DFT-LDA predicts that CdSnO$_3$ (space group R3c) has a hole mass (harmonic mean over directions) of 2.182 m_e.
revTPSS predicts that Mo$_3$S$_4$SeTe (space group Cm) has a hole mass (harmonic mean over directions) of 0.945 m_e.
r²SCAN predicts that Li2AcAlTeSe2S (space group P1) has a hole mass (harmonic mean over directions) of 0.662 m_e, a highest zone-centre vibration of the computed cell of 432.6 cm⁻¹ and an energy of mixing from Li2AcAlSe3S and Li2AcAlTe3S in the Cm structure of 9.271 meV/atom.
GGA-PBEsol gives Ag$_4$C$_2$S$_3$O$_3$ (space group Pm) (remark: doubtful) a hole mass (harmonic mean over directions) of 1.091 m_e.
HLE17 gives Cd$_3$Hg$_2$S$_2$Te$_3$ (space group Imm2) a hole mass (harmonic mean over directions) of 0.473 m_e.
PBEsol+D3(BJ) gives Rb$_2$InBr$_5$ (space group P4/mmm) (remark: doubtful) a hole mass (harmonic mean over directions) of 0.941 m_e.
SOGGA predicts that SrLu$_2$Se$_4$ (space group Fd$\bar{3}$m) (remark: doubtful) has a hole mass (harmonic mean over directions) of 0.872 m_e.
r²SCAN gives Ir$_4$As$_4$Te$_3$Se (space group R3) a hole mass (harmonic mean over directions) of 0.355 m_e, a highest zone-centre vibration of the computed cell of 258.6 cm⁻¹ and an energy of mixing from IrAsTe and IrAsSe in the P213 structure of 19.68 meV/atom.
GGA-PBEsol gives ZnP$_2$ (space group I4$_1$22) a hole mass (harmonic mean over directions) of 0.246 m_e, a shear modulus (Hill average) of 41.71 GPa, a Young's modulus (Hill average) of 103.7 GPa, an elastic constant C11 of 88.81 GPa and an elastic constant C12 of 57.71 GPa. When ZnP2 (P21/c) is measured, the hole mass is 4.27 m_e (along a, exciton reflectivity and transmission spectra). When ZnP2 (P41212) is measured, the shear modulus is 39.3 GPa (single crystal, ultrasonic velocities).
DFT-LDA gives ordered Mg$_{0.5}$Zn$_{0.5}$Se (space group Pmc2$_1$) a hole mass (harmonic mean over directions) of 0.371 m_e.
r2SCAN-L predicts that Na$_2$ScInI$_4$Br$_2$ (space group P$\bar{1}$) has a hole mass (harmonic mean over directions) of 1.501 m_e.
BEEF-vdW predicts that NiSc2S4 (space group C2/m) (remark: not the ground state) has a hole mass (harmonic mean over directions) of 1.004 m_e and a largest spin moment on one atom of 1.275 μB.
DFT-LDA gives RbLi2AsBr6 (space group R-3, No. 148) a hole mass (harmonic mean over directions) of 2.504 m_e.
GGA-PBEsol predicts that LiZnP (space group P4/nmm) has a hole mass (harmonic mean over directions) of 0.321 m_e, a shear modulus (Hill average) of 27.27 GPa, a Young's modulus (Hill average) of 70.19 GPa, an elastic constant C11 of 140.3 GPa and an elastic constant C12 of 6.96 GPa.
GGA-PBEsol gives Ba$_3$Hf$_2$TiO$_9$ (space group P$\bar{3}$m1) (remark: doubtful) a hole mass (harmonic mean over directions) of 1.216 m_e.
GGA-PBEsol predicts that Cd4MgSe5 (space group I-4m2) has a hole mass (harmonic mean over directions) of 0.223 m_e, a shear modulus (Hill average) of 15.30 GPa, a Young's modulus (Hill average) of 41.72 GPa, an elastic constant C11 of 76.72 GPa and an elastic constant C12 of 31.96 GPa.